First-principles data

formula  symmetry  observed  functional  volume [Å³ per atom]
tetragonal MnAl₂Te₄  I4̄  -  r2SCAN+rVV10  31
monoclinic C₈H₁₂CdN₆S₄  P2₁/c  -  r2SCAN+rVV10  12
Cu3CrTe2S2  Cmm2  -  r2SCAN  22
cubic CrNi₇  Fm3̄m  -  r2SCAN  11
tetragonal Mg₅Au₄Al  P4/mmm  -  r2SCAN  18
Pt9In2Sn  P4/mmm  -  r2SCAN  16
Ag5AuZn6  Cmmm  -  r2SCAN  16
rhombohedral La₂Ni₃Ir  R3̄m  -  r2SCAN  17
MgAu5Zn2  Fmm2  -  r2SCAN  17
monoclinic MgTi₃Se₆  P2₁/m  -  r2SCAN+rVV10  21
tetragonal BaAg₃Si  I4mm  -  r2SCAN  23
orthorhombic La₃ScAu₂  Ibam  -  r2SCAN  30
monoclinic TlRhBr₆  C2/m  -  r2SCAN+rVV10  33
trigonal Na₃Bi₂Cl₉  P321  -  r2SCAN+rVV10  30
tetragonal LaScAl  P4/nmm  -  r2SCAN  27
orthorhombic Ba₂InGeSe₅  Cmc2₁  -  r2SCAN+rVV10  29
tetragonal Tb₂Cu₂In  P4/mbm  -  r2SCAN  21
rhombohedral PdCu₆  R3̄m  -  r2SCAN  12
Ti5Pd5Pt2  C2/m  -  r2SCAN  15
tetragonal MnPd₉Ga₂  P4/mmm  -  r2SCAN  15
CaScS2  R-3m  -  r2SCAN  20
cubic NiGaAs  F4̄3m  -  r2SCAN  15
tetragonal Pd₁₂Ga₃Sn  P4/mmm  -  r2SCAN  15
orthorhombic SrAgGa₂Sn  Imm2  -  r2SCAN  23
triclinic Sr₂ScMoO₆  P1̄  -  r2SCAN+U  13
orthorhombic BaCuCrSe₃  Cmcm  -  r2SCAN  23
monoclinic Ba₂Am(BO₃)₂  C2/m  -  r2SCAN  15
1T-palladium diselenide  P3̄m1  PdSe2 (Pbca): volume = 21.20 Å³/atom (diffraction)  r2SCAN+rVV10  20
CuGaCrO4  P4122  -  r2SCAN+U  10
trigonal Sc₂Pt₃In  P3̄m1  -  r2SCAN  18
trigonal Co₂PaO₆  P3̄1m  -  r2SCAN+U  11
orthorhombic LaY₂Te₄  Cmcm  -  r2SCAN+rVV10  33